DFT results

At the DFT (PBEsol) level, CoSnO3 (R-3) (remark: not the ground state) shows a unit-cell parameter a of 5.287 Å, a c-axis length of 13.89 Å, a mass per unit volume of 6.684 g/cm3 and a mean nearest-neighbor separation of 2.034 Å.

According to r2SCAN meta-GGA, V5B2Si (No. 140) (+2% biaxial strain in the (001) plane) has a unit-cell parameter a of 5.873 Å, a c-axis length of 10.60 Å, a mass per unit volume of 5.533 g/cm3, a mean nearest-neighbor separation of 2.203 Å, a shortest V nearest-neighbour distance of 2.241 Å and a longest center-to-vertex distance in the V coordination polyhedron of 2.649 Å. As measured, unstrained V5B2Si (I4/mcm) has a = 5.81, c = 10.79 Å (diffraction).

According to DFT (PBE), intermetallic Au7Ag3Sn2Bi3 (No. 156) has a unit-cell parameter a of 4.641 Å, a c-axis length of 19.14 Å, a mass per unit volume of 11.94 g/cm3, a mean nearest-neighbor separation of 2.869 Å, a shortest Sn nearest-neighbour distance of 2.847 Å and a longest center-to-vertex distance in the Sn coordination polyhedron of 3.336 Å.

At the DFT (PBE) level, intermetallic HfTaFe4 (No. 186) (-1.5% biaxial strain in the (0001) plane) shows a unit-cell parameter a of 4.790 Å, a c-axis length of 8.017 Å, a mass per unit volume of 12.15 g/cm3, a mean nearest-neighbor separation of 2.533 Å, a shortest Hf nearest-neighbour distance of 2.811 Å and a longest center-to-vertex distance in the Hf coordination polyhedron of 2.973 Å.

At the DFT (PBE) level, InAlAsN (No. 25) (+0.75% biaxial strain in the (001) plane) shows a unit-cell parameter a of 3.321 Å, a b lattice parameter of 4.072 Å, a c-axis length of 5.597 Å, a mass per unit volume of 5.062 g/cm3, a mean nearest-neighbor separation of 2.151 Å and a shortest Al nearest-neighbour distance of 1.909 Å.

According to DFT (PBEsol), GeSiS4 (No. 82) (+1% biaxial strain in the (001) plane) has a unit-cell parameter a of 5.598 Å, a c-axis length of 8.699 Å, a mass per unit volume of 2.789 g/cm3, a mean nearest-neighbor separation of 2.152 Å, a shortest Si nearest-neighbour distance of 2.135 Å and a longest center-to-vertex distance in the Si coordination polyhedron of 2.135 Å.

At the DFT (PBE) level, intermetallic Fe2CoNi (No. 156) shows a unit-cell parameter a of 2.505 Å, a c-axis length of 8.361 Å, a mass per unit volume of 8.382 g/cm3 and a mean nearest-neighbor separation of 2.499 Å.

At the DFT (PBE) level, antifluorite magnesium stannide (No. 225) (at 1 GPa) shows a unit-cell parameter a of 6.758 Å, a mass per unit volume of 3.601 g/cm3, a mean nearest-neighbor separation of 2.926 Å, a shortest Mg nearest-neighbour distance of 2.926 Å, a longest center-to-vertex distance in the Mg coordination polyhedron of 2.926 Å and a volume change of -2.299 %. Experiment gives Mg2Sn (Fm-3m) at ambient pressure a density of 3.591 g/cm³. Experiment gives Mg2Sn (cF12, Fm-3m) at ambient pressure a = 6.76 Å.

According to DFT (PBE), lanthanum copper oxysulfide (No. 129) (+0.5% biaxial strain in the (110) plane) has a unit-cell parameter a of 3.998 Å, a c-axis length of 8.598 Å, a mass per unit volume of 6.055 g/cm3, a mean nearest-neighbor separation of 2.396 Å, a shortest Cu nearest-neighbour distance of 2.425 Å and a longest center-to-vertex distance in the Cu coordination polyhedron of 2.425 Å. Measurements on unstrained LaCuOS (P4/nmm) find a = 3.994, c = 8.521 Å. Measurements on unstrained LaCuOS (P4/nmm) find a density of 6.14 g/cm³ (measured density).

According to rev-vdW-DF2, WMoSTe3 (No. 156) (-1.2% biaxial strain in the (0001) plane) has a unit-cell parameter a of 3.399 Å, a c-axis length of 13.70 Å, a mass per unit volume of 8.418 g/cm3, a mean nearest-neighbor separation of 2.629 Å, a shortest Mo nearest-neighbour distance of 2.447 Å and a longest center-to-vertex distance in the Mo coordination polyhedron of 2.728 Å.

At the DFT (PBE) level, Pb6S5Se (No. 164) shows a unit-cell parameter a of 4.269 Å, a c-axis length of 20.92 Å, a mass per unit volume of 7.453 g/cm3, a mean nearest-neighbor separation of 3.012 Å, a shortest S nearest-neighbour distance of 3.004 Å and a longest center-to-vertex distance in the S coordination polyhedron of 3.008 Å.

According to DFT (PBE), intermetallic MnFePd3Ni3 (No. 115) (+0.5% uniaxial strain along [110]) has a unit-cell parameter a of 3.741 Å, a c-axis length of 7.524 Å, a mass per unit volume of 9.558 g/cm3, a mean nearest-neighbor separation of 2.624 Å, a shortest Ni nearest-neighbour distance of 2.614 Å and a longest center-to-vertex distance in the Ni coordination polyhedron of 2.678 Å.